Task: estimate the r2SCAN result for ZnSc3C in Pm-3m.
Answer: max. atomic moment 0.15 μB, J_s 0.11 T, magnitude of the spin polarisation P at the Fermi energy 52 % and energy by which FM order is favored over the best competing order 12 meV per magnetic atom

Task: estimate the r2SCAN result for CoSc6Ge2 in P-62m.
Answer: max. atomic moment 0.38 μB, J_s 0.12 T and magnitude of the spin polarisation P at the Fermi energy 81 %

In experiments on Sr2NiWO6 (I4/m), the ordered moment is 1.9 μB (for Ni, give or take 0.2, at 1.5 K, by neutron diffraction, on a powder).
Q: What does r2SCAN+U give for Sr2NiWO6 in I4/m?
A: The max. atomic moment is 1.71 μB, the J_s is 0.00 T and the energy by which FM order is favored over the best competing order is -13 meV per magnetic atom.

Task: estimate the r2SCAN result for CuNi4Li3 in Pmna.
Answer: max. atomic moment 0.43 μB, J_s 0.17 T, magnitude of the spin polarisation P at the Fermi energy 41 % and energy by which FM order is favored over the best competing order 7 meV per magnetic atom

Q: What does HSE06 give for CrNa2F4 in P21/c (remark: the magnetic order is undecided)?
A: The max. atomic moment is 3.11 μB, the J_s is 0.51 T and the energy by which FM order is favored over the best competing order is 0.0 meV per magnetic atom.

Q: What does r2SCAN give for Li8MnO6 in R-3?
A: The max. atomic moment is 2.57 μB, the J_s is 0.00 T and the energy by which FM order is favored over the best competing order is -1 meV per magnetic atom.

Q: What does r2SCAN give for FeMo6Ta5 in Immm?
A: The max. atomic moment is 2.68 μB, the J_s is 0.10 T, the magnitude of the spin polarisation P at the Fermi energy is 18 % and the energy by which FM order is favored over the best competing order is 11 meV per magnetic atom.

Q: What does r2SCAN give for Cd2Ag4Gd3 in Amm2 (remark: the magnetic order is undecided)?
A: The max. atomic moment is 7.20 μB, the J_s is 0.00 T, the magnitude of the spin polarisation P at the Fermi energy is 0.00 % and the energy by which FM order is favored over the best competing order is -1 meV per magnetic atom.

In experiments on MnS2 (Pa-3), the ordered moment is 5 μB (for Mn, 4.2 K).
Q: What does r2SCAN give for hauerite (MnS2)?
A: The max. atomic moment is 4.28 μB, the J_s is 0.00 T and the energy by which FM order is favored over the best competing order is -115 meV per magnetic atom.

Task: estimate the r2SCAN result for BaRu2O6 in P-31m.
Answer: max. atomic moment 1.38 μB, J_s 0.00 T and energy by which FM order is favored over the best competing order -254 meV per magnetic atom

Q: What does r2SCAN give for FeMoSi in Pnma?
A: The max. atomic moment is 2.43 μB, the J_s is 0.00 T, the magnitude of the spin polarisation P at the Fermi energy is 0.00 % and the energy by which FM order is favored over the best competing order is -31 meV per magnetic atom.

Q: What does r2SCANh give for CaV2O5 in Pmmn?
A: The max. atomic moment is 0.71 μB, the J_s is 0.00 T and the energy by which FM order is favored over the best competing order is -15 meV per magnetic atom.

Task: estimate the r2SCAN result for Ag4LiF7 in P1.
Answer: max. atomic moment 0.47 μB and J_s 0.00 T

Q: What does r2SCAN give for MnCo2Al4 in R-3m?
A: The max. atomic moment is 3.17 μB, the J_s is 0.00 T, the magnitude of the spin polarisation P at the Fermi energy is 0.00 % and the energy by which FM order is favored over the best competing order is -16 meV per magnetic atom.

In experiments on Ni0.8Mn0.2 (alloy), the ordered moment is 0.98 μB (for Mn, 96 K, in 20 kOe field, neutron diffuse scattering) and the saturation moment per atom is 0.43 μB (96 K, at elevated temperature, not extrapolated to 0 K, magnetization).
Q: What does r2SCAN give for Ni4Mn in I4/m?
A: The max. atomic moment is 3.56 μB, the J_s is 1.36 T, the magnitude of the spin polarisation P at the Fermi energy is 58 % and the energy by which FM order is favored over the best competing order is 56.6 meV per magnetic atom.

Task: estimate the r2SCAN result for WK2Cl6 in I4/mmm.
Answer: max. atomic moment 1.17 μB and J_s 0.00 T